Simulation summary

When ZnTe (P63mc) is measured, the band gap is 2.3 eV (nanostructure, micro-photoluminescence of single nanowires at room temperature). Within r²SCAN0, wurtzite zinc telluride (under uniaxial strain of -0.75% in the [11-20] direction) is found to have a computed smallest direct gap of 3.210 eV. monoclinic Li2HgSiSSe3 (Cm) was studied in PBEsol+D3(BJ) (remark: doubtful: it includes the strain energy of another functional's geometry), where its formation energy equals -0.74 eV per atom. orthorhombic Ag2CdGeS2Te2 (Fmm2) was studied in LDA, where its volume equals 25.9 Å³ per atom. CaScZn4 (F-43m) was studied in LDA, where its density of states within about 0.2 eV of the Fermi level equals 0.478 states/eV per atom. Nb4RuMo3 (P4/mmm) was studied in PBEsol, where its elastic constant C33 equals 418.6 GPa, its elastic constant C44 equals 69.21 GPa, its Poisson's ratio (Hill average) equals 0.334, its longitudinal speed of sound in a polycrystal equals 6.031 km/s, its transverse speed of sound in a polycrystal equals 3.010 km/s and its elastic Debye temperature equals 398.1 K. Within optPBE-vdW, orthorhombic Ga5PBi3Sb (Imm2) is found to have a density of states within about 0.2 eV of the Fermi level of 0.119 states/eV per atom. hexagonal ZnCu6Si (P-6m2) was studied in PBEsol (remark: without LO-TO splitting), where its highest zone-center phonon equals 283 cm⁻¹. Within SevenNet-0 (machine-learned potential), Ba2H2O2ClBr (P3m1) is found to have a formation energy of -2.15 eV per atom. tetragonal MgAg2TiSe4 (I-4) was studied in LDA, where its computed smallest direct gap equals 1.340 eV. monoclinic NaCd2AlSe3S (Cm) was studied in r²SCANh, where its computed smallest direct gap equals 2.582 eV. Measurements on unstrained PtSi (Pnma) find a volume of 14.95 Å³/atom (diffraction). MnP-type platinum silicide (+3% equibiaxial strain in (100)) was studied in PBEsol, where its volume equals 15.4 Å³ per atom. NbNiCo4 (F-43m) (on the lattice of NbIrCo4) was studied in PBEsol, where its density of states within about 0.2 eV of the Fermi level equals 1.750 states/eV per atom, its spin polarisation near the Fermi level equals -67.55 % and its largest spin moment on one atom equals 1.150 μB. Within PET-OMat-S (machine-learned potential), monoclinic ZrTiV4Mo6 (C2/m) is found to have a volume of 15.4 Å³ per atom. Within PET-OMAD-S (machine-learned potential), monoclinic GaAl3PNAs2 (Cm) is found to have a highest zone-centre vibration of the computed cell of 534.6 cm⁻¹ and an energy of mixing from GaAl3N2As2 and GaAl3P2As2 in the Cmm2 structure of 16.18 meV/atom. Within HSE06+D3, orthorhombic sulphur (C222_1) (+0.75% equibiaxial strain in (001)) is found to have a longest distance from S to its first shell of neighbours of 2.005 Å and a strain normal to the (001) plane of -0.256 %. AlInSi2S6 (Cm) was studied in r²SCAN+D3(BJ) (remark: doubtful: the cell and its end members may not have kept one structure), where its energy of mixing from InSiS3 and AlSiS3 in the C2/m structure equals -8.772 meV/atom. Within PBEsol, monoclinic CoPt3 (C2/m) (+1.2% equibiaxial strain in (001)) is found to have a lowest optical phonon at the zone centre (negative if imaginary) of 85.15 cm⁻¹. tetragonal K3In2Br5 (I4/mmm) (shear strain of +2.25% between the [110] and [001] directions) was studied in r²SCAN (remark: without LO-TO splitting), where its highest zone-center phonon equals 137 cm⁻¹. tetragonal MgMnP (P4/nmm) was studied in PBEsol (remark: without LO-TO splitting), where its highest zone-center phonon equals 373 cm⁻¹. Within PET-OMat-S (machine-learned potential), orthorhombic MgZnSiS4 (Imma) is found to have a formation energy of -0.75 eV per atom. rhombohedral ordered Sc0.5In0.5N (R-3m) was studied in PBEsol, where its bulk modulus equals 196 GPa. tetragonal W2IrPt (I4/mmm) was studied in PBEsol, where its formation energy equals -0.26 eV per atom. orthorhombic BAl3N3P (Amm2) was studied in RPA@r²SCAN (remark: doubtful: it includes the strain energy of another functional's geometry), where its formation energy equals -1.06 eV per atom. Within PBEsol, tetragonal cadmium diarsenide (I4_122) (external pressure of 4.5 GPa) is found to have a volume of 22.7 Å³ per atom.